compound & space group & system & method & result & expt. \\
\hline
geikielite (magnesium titanate) & R-3 & -3% uniaxial deformation along [0001] & DFT (r2SCAN) & volume 10.0 Å³ per atom & unstrained MgTiO3 (R-3): volume = 10.26 Å³/atom (diffraction) \\
SrPtGe3 & I4mm & - & DFT (r2SCAN) & density of states within about 0.2 eV of the Fermi level 0.320 states/eV per atom; Drude plasma energy (mean over directions) 4.801 eV; Drude plasma energy (in the basal plane) 5.070 eV; Drude plasma energy (along c) 4.213 eV; resistivity times mean free path, ρλ (mean over directions) 17.65 10⁻¹⁶ Ω m²; resistivity times mean free path, ρλ (in the basal plane) 16.54 10⁻¹⁶ Ω m² & - \\
ScGa5N6 & Cm & - & r2SCAN+D3(BJ)-ATM & mean electron effective mass 0.22 electron masses & - \\
BaCoF6 & R-3m & - & mBEEF & net magnetic moment 0.62 μB per atom & - \\
Mg2CdZnO4 & R3m & +2% uniaxial deformation along [0001] & hybrid DFT (HSE06) & calculated band gap 2.93 eV & - \\
Cs2PbF2At2 & I4/mmm & pressurized to 1.5 GPa & hybrid DFT (HSE06) & calculated smallest direct gap 3.628 eV & - \\
YMn2O6 & P-31m & - & optB88-vdW & volume 11.3 Å³ per atom & - \\
YCuSe2 & P2/m & - & DFT (PBEsol) & bulk modulus 62 GPa & - \\